Calculated properties

compound  symmetry  system  theory  remark  result  measured
Zn$_{3}$HgCd$_{3}$S$_{7}$  R3m  -  DFT-r2SCAN  -  hole mass (harmonic mean over directions) 0.455 m_e  -
Zn$_{4}$CdMgO$_{6}$  P3  -  DFT-PBEsol  -  formation energy -1.6 eV/atom  -
GaNiLaSi  Cmcm  -  DFT-PBEsol  -  bulk modulus 103 GPa  -
Zn3N2  I4/mmm  -  MACE-MPA-0 (machine-learned potential)  -  lowest optical phonon at the zone centre (negative if imaginary) 96.18 cm⁻¹  -
Hf2Pt2Se5Te3  Pm  -  DFT-HSE06  -  computed band gap 0.0 eV  -
K2Au2TiTe4  C222  -  DFT-PBEsol  -  median energy of the optical transitions 2.306 eV  -
PbMgSe2  P4/mmm  P-1 order with 67% unlike pairs  DFT-PBEsol  -  volume 25 Å³/atom  -
CO$_{2}$  Pnma  under 2 GPa  HSE06+D3  without LO-TO splitting  highest zone-center phonon frequency 2491 cm-1  CO2 (alpha-CO2 (cubic), Pa-3): highest zone-centre phonon 2344 cm⁻¹ (film, 65 K, infrared transmission spectroscopy)
rhombohedral AsBrSr2  R-3m  -  DFT-PBEsol  without LO-TO splitting  highest zone-center phonon frequency 158 cm-1  -
Ga$_{2}$In$_{3}$Sb$_{5}$  I$\bar{4}$m2  +3% shear deformation between [110] and [001]  DFT-r2SCAN  -  mean distance to the nearest neighbour 2.733 Å; shortest distance from In to its first shell of neighbours 2.805 Å; longest distance from In to its first shell of neighbours 2.830 Å  -
CrFCl$_{2}$  Immm  ε$_{biax}$ = -1% in the (001) plane  r2SCAN+rVV10  -  lattice constant a 3.345 Å; lattice constant b 3.796 Å; lattice constant c 11.62 Å; density 3.196 g/cm³; mean distance to the nearest neighbour 2.116 Å; shortest distance from Cr to its first shell of neighbours 1.898 Å  -
Ag$_{3}$SO$_{4}$F  P$\bar{4}$3m  ε$_{biax}$ = -3.6% in the (001) plane  DFT (LDA)  -  volume 13 Å³/atom  -